When tetragonal Cs2SnCl2I2 in I4/mmm, no. 139 (biaxially strained by +1.6% in the (100) plane) is calculated with LDA (remark: without LO-TO splitting), the ω_max(Γ) is 126 cm⁻¹. When rhombohedral Y2PbSnO6 in R-3, no. 148 is calculated with GGA-PBEsol, the min. optical phonon freq. at Γ (imag. as negative) is 65.03 cm⁻¹, the mean high-frequency relative permittivity is 4.807, the average lattice thermal conductivity at 300 K is 3.362 W/m-K, the lattice thermal conductivity perpendicular to the c axis at 300 K is 3.417 W/m-K, the Tr(κ_L)/3 at 300 K with zero isotopic mass variance is 3.368 W/m-K and the mean long-wavelength refractive index is 2.192. When CoCuAl2 in P4/mmm is calculated with LAK, the mean atomic volume is 13 Å3/atom. We ran r²SCAN on Ca2LaNbO6 in R3 (at 4 GPa) and found that its dilatation ΔV/V is -3.110 %. When monoclinic In3Al3As5Sb in Cm, no. 8 is calculated with GGA-PBEsol, the mean atomic volume is 26 Å3/atom. In the lab, unstrained GeI2 (P-3m1) shows a band gap of 2.59 eV (optical measurement). We ran TASK on CdI2-type GeI2 (biaxially strained by -0.75% in the (0001) plane) and found that its calculated electronic band gap is 2.8 eV. When YSc2In3N6 in P3m1 is calculated with GGA-PBEsol, the m_e* is 0.50 m_e. We ran GGA-PBEsol on CdPt5P in P4/mmm (on the lattice of MgPt5P) and found that its min. optical phonon freq. at Γ (imag. as negative) is 67.53 cm⁻¹. When Ba2O8IBr3 in C2 is calculated with SevenNet-l3i5 (machine-learned potential), the mean atomic volume is 23 Å3/atom. When HAlO2 in R3m is calculated with r²SCAN, the calculated electronic band gap is 6.7 eV. In experiments on RbYS2 (R-3m), the volume is 26.95 Å³/atom (302 K, diffraction). We ran LDA on rhombohedral RbYS2 in R-3m, no. 166 and found that its mean atomic volume is 25 Å3/atom. We ran optB86b-vdW on C54 TiSi2 (under uniaxial strain of -2.4% in the [100] direction) and found that its D(E) averaged from about 0.2 eV below to about 0.2 eV above E_F is 0.376 states/eV per atom. When tetragonal Ti5TaAu2 in P-4m2, no. 115 is calculated with r2SCAN+D3(BJ)-ATM, the D(E) averaged from about 0.2 eV below to about 0.2 eV above E_F is 0.707 states/eV per atom. When orthorhombic TaMo5 in Cmmm, no. 65 (at a pressure of 15 GPa) is calculated with OFR2, the mean atomic volume is 15 Å3/atom. When rhombohedral ordered W0.75Mo0.25 in R-3m, no. 166 is calculated with PET-OMat-S (machine-learned potential), the largest normal-mode wavenumber at the simulation cell's Brillouin-zone center is 222.9 cm⁻¹. When hexagonal Na2AgInSe2 in P-6m2, no. 187 is calculated with TM, the E_form is -0.4 eV atom⁻¹.